First-principles data

Task: estimate the PBEsol result for Hf substituting for Y in rock-salt YSb (space group Fm-3m) (1 in 16).
Answer: lattice constant a 6.093 Å, mean distance from the doped site to its 6 nearest neighbours 2.952 Å and change in volume per atom -1.341 %

Task: estimate the PET-OMat-S (machine-learned potential) result for a S_{Ru}^0 center in laurite (RuS2) (24-atom supercell, Ru-rich conditions).
Answer: formation energy 5.16 eV

Q: What does PBE+D3(BJ) give for a Sb_{Bi} center (site 1 of 2) in Bi3Se4 (space group R-3m, no. 166) (sublattice concentration 1/12)?
A: The substitution energy is 0.32 eV.

Q: What does PBE+D3(BJ) give for Sn2GeSe6 (space group P-31m)?
A: The formation energy is -0.28 eV/atom.

Task: estimate the PBEsol result for zinc-blende SiGe (remark: doubtful).
Answer: energy of mixing from Ge and Si in the Fd-3m structure 14.78 meV/atom

Task: estimate the PBEsol result for SrZrO3 (space group Pnma).
Answer: volume 13.7 Å³/atom
When it is measured, the volume is 13.79 Å³/atom (diffraction).

Q: What does PBE give for the (110) surface of 3C-SiC (space group F-43m) (15.4 Å film, hydrogen-capped)?
A: The electron affinity is 3.39 eV.

Q: What does PBE give for a neutral Se vacancy (site 1 of 6) in Hf3ZrSe6Te2 (space group Pm) (24-atom cell) (remark: doubtful: the moment doesn't fit the electron count, so bands are partly filled on this k-mesh)?
A: The net spin moment of the cell is 1.094 μB and the largest spin moment on one atom is 0.387 μB.

Task: estimate the HSE06 result for the (11-20) surface plane of KCaCO3F (space group P-6m2, no. 187) (slab thickness = 7.7 Å).
Answer: ionization potential 6.96 eV

Task: estimate the SevenNet-l3i5 (machine-learned potential) result for a V_{In}^0 center (site 3 of 4) in Sc3In4GaBAl3N12 (space group P3, no. 143) (24-atom simulation cell, with respect to the elemental phases).
Answer: formation energy 5.56 eV

Task: estimate the PBE result for Mg6CdFeO8 (space group P4/mmm, no. 123).
Answer: largest spin moment on one atom 3.547 μB

Task: estimate the PBE+D3(BJ) result for Sn3ZnO4 (space group Pmm2, no. 25).
Answer: formation energy -1.24 eV/atom

Q: What does HSE06 give for the (010) surface of CrF2 (space group P21/c) (4.6 Å film)?
A: The magnetic moment is 1.33 μB/atom.

Q: What does PET-OMat-S (machine-learned potential) give for an As_{S} center in CaS (space group R-3m, no. 166) (+1.2% biaxial strain in the (111) plane, 1/16 doping)?
A: The substitution energy is 3.03 eV.

Task: estimate the PBE result for the (11-20) surface plane of Mo2C (space group P-3m1, no. 164) (slab thickness = 6.1 Å).
Answer: density of states within about 0.2 eV of the Fermi level 0.920 states/eV per atom

Task: estimate the RPBE result for the (001) surface plane of LaMnSi2 (space group Cmcm, no. 63) (slab thickness = 4.0 Å) (remark: doubtful: it includes the strain energy of another functional's geometry).
Answer: surface energy 1.25 J/m2

Q: What does HSE06@PBE give for HfSSe (space group Cm, no. 8)?
A: The theoretical smallest direct gap is 1.498 eV.

Task: estimate the PBE result for the (11-20) surface plane of TlIn2P3 (space group P3m1, no. 156) (slab thickness = 8.4 Å) (remark: doubtful: it includes the strain energy of another functional's geometry).
Answer: surface energy 0.53 J/m2

Q: What does PBEsol give for the (110) surface plane of zinc-blende TaC (slab thickness = 5.1 Å)?
A: The mean distance to the nearest neighbour is 2.030 Å, the distance between the film's outermost nuclei is 3.583 Å and the shortest distance between two atoms is 2.011 Å.

Task: estimate the PET-OMAD-S (machine-learned potential) result for Mg6Zn2Te7Se (space group Imm2, no. 44).
Answer: highest zone-centre vibration of the computed cell 283.4 cm⁻¹

Q: What does PBE give for Ge-I?
A: The density of states within about 0.4 eV of the Fermi level is 0.036 states/eV per atom, the shear modulus (Hill average) is 44.43 GPa, the Young's modulus (Hill average) is 106.7 GPa, the elastic constant C11 is 103.8 GPa, the elastic constant C12 is 37.07 GPa and the elastic constant C44 is 53.83 GPa.
As measured, it has a shear modulus of 54.5 GPa (isotropic aggregate from single-crystal data), a Young's modulus of 130 GPa, a C11 of 128.5 GPa, a C12 of 48.3 GPa (single crystal, 298 K, adiabatic) and a C44 of 68 GPa (cubic).

Q: What does HSE06@PBE give for a free-standing 2D crystal of AgBP2S6 (space group C2, no. 5) (2-layer)?
A: The theoretical smallest direct gap is 2.213 eV.

Q: What does PBE give for In2GaAl3N6 (space group P31m, no. 157)?
A: The theoretical widest gap near the Fermi level is 1.418 eV and the theoretical gap between filled and empty levels is 1.418 eV.

Q: What does LDA give for K2AgInCl6 (space group Fm-3m, no. 225)?
A: The longitudinal speed of sound in a polycrystal is 3.906 km/s, the transverse speed of sound in a polycrystal is 1.556 km/s and the elastic Debye temperature is 176.8 K.

Task: estimate the PET-OMat-S (machine-learned potential) result for the (010) surface plane of HfZrO4 (space group Cmmm, no. 65) (slab thickness = 3.5 Å).
Answer: surface energy 1.79 J/m2

Task: estimate the r2SCAN+D3(BJ)-ATM result for SrCaTi2O6 (space group I-42m) (remark: doubtful: the cell and its end members may not have kept one structure).
Answer: energy of mixing from SrTiO3 and CaTiO3 in the I4/mcm structure 7.923 meV/atom

Task: estimate the PBEsol result for the (10-11) surface plane of hcp Rh (slab thickness = 8.2 Å).
Answer: work function 5.24 eV
When Rh (Fm-3m) is measured, the work function is 4.98 eV (thermionic).

Q: What does PBE give for hexagonal close-packed Ni?
A: The magnetic moment is 0.61 μB/atom.
Measurements on Ni (Fm-3m) find a saturation moment per atom of 0.6 μB (bulk).

Q: What does PBE give for the (010) surface plane of CdZnSe2 (space group Cm, no. 8) (slab thickness = 8.3 Å)?
A: The ionization potential is 5.76 eV.

Q: What does revPBE give for the (100) surface plane of beta-Sn (slab thickness = 5.9 Å)?
A: The density of states within about 0.2 eV of the Fermi level is 0.580 states/eV per atom.

Q: What does PET-MAD-S 1.6 (machine-learned potential) give for Tl substituting for K in K2WCl6 (space group Fm-3m) (1 in 8)?
A: The substitution energy is 2.07 eV.

Q: What does PBEsol give for Mg2MnSe3 (space group C2/m, no. 12)?
A: The largest spin moment on one atom is 4.207 μB.